Computed values

Compound & Space group & System & Functional & Remark & Result & measured \\
\hline
WTa2Ge2Si4 & C2 & - & MACE-MPA-0 (machine-learned potential) & - & volume 15 Å^3/atom & - \\
TaZrSi$_{2}$ & R$\bar{3}$m, No. 166 & -1% biaxial strain in the (0001) plane & MACE-MPA-0 (machine-learned potential) & - & lowest q = 0 optical phonon frequency ν$_{opt}$ (minus sign if imaginary) 134.3 cm-1 & - \\
MoP & P-6m2 & - & SevenNet-0 (machine-learned potential) & - & volume 15 Å^3/atom & volume = 14.35 Å³/atom (diffraction) \\
LaB6 & Pm-3m & at 10 GPa & PET-MAD-S 1.6 (machine-learned potential) & without LO-TO splitting & highest optical phonon frequency at Γ 1177 cm-1 & LaB6 (Pm-3m) at ambient pressure: highest zone-centre phonon = 1256 cm⁻¹ (single crystal, A1g mode, highest of the Raman-active modes, Raman scattering) \\
TiCrAlC & P3m1, No. 156 & -3% uniaxial strain along [0001] & SevenNet-0 (machine-learned potential) & - & volume 12 Å^3/atom & - \\
ordered WS$_{1.5}$Se$_{0.5}$ & P$\bar{3}$m1, No. 164 & +2.4% biaxial strain in the (0001) plane, other dimensions held & PBE+D3(BJ) & without LO-TO splitting & highest optical phonon frequency at Γ 419 cm-1 & - \\
Co$_{2}$NiAg$_{2}$CuAl$_{6}$ & Pmm2, No. 25 & - & PBEsol & - & volume 13 Å^3/atom & - \\
GdVO$_{4}$ & I4$_{1}$/amd, No. 141 & +2% biaxial strain in the (110) plane, other dimensions held & PBE & - & total magnetic moment per atom 1.2 μB/atom & - \\
Rb$_{4}$CuPBr$_{3}$ & P$\bar{6}$m2, No. 187 & at 2 GPa & MACE-MPA-0 (machine-learned potential) & - & volume 37 Å^3/atom & - \\
reidite-type HfSiO$_{4}$ & - & - & PW91 & doubtful: it includes the strain energy of another functional's geometry & enthalpy of formation -3.2 eV atom⁻¹ & HfSiO4 (hafnon (zircon structure), I41/amd): formation enthalpy = -2050.6 kJ/mol (298 K, drop solution calorimetry) \\
Zn2Cd2SeTe3 & R3m & - & PBE & - & effective mass of electrons 0.06 m_e & - \\
YScAlN$_{3}$ & P3m1, No. 156 & - & rSCAN & - & calculated direct gap E$_{g}$,dir 1.966 eV & - \\
AuCu$_{5}$Sn$_{6}$ & P$\bar{3}$m1, No. 164 & +1.5% uniaxial strain along [0001], other dimensions held & r2SCAN & - & electronic DOS in a window of about ±0.4 eV centered on the Fermi energy 0.313 states/eV per atom; energy difference ΔE with respect to the unstrained lattice 1.830 meV/atom; stress along the uniaxial loading direction (positive for tension) 2.273 GPa & - \\
quartz (SiO$_{2}$) & P3$_{2}$21, No. 154 & - & revPBE & - & calculated direct gap E$_{g}$,dir 6.451 eV & SiO2 (P42/mnm): optical gap = 8.75 eV (single crystal, 290 K, optical absorption threshold) \\
CaPb$_{2}$ & P6$_{3}$/mmc, No. 194 & - & optB88-vdW & - & volume 34 Å^3/atom & - \\
ordered Sc$_{0.6}$In$_{0.4}$N & I4/mmm, No. 139 & +1.5% biaxial strain in the (001) plane & PET-MAD-S 1.6 (machine-learned potential) & - & lowest q = 0 optical phonon frequency ν$_{opt}$ (minus sign if imaginary) 112.4 cm-1 & - \\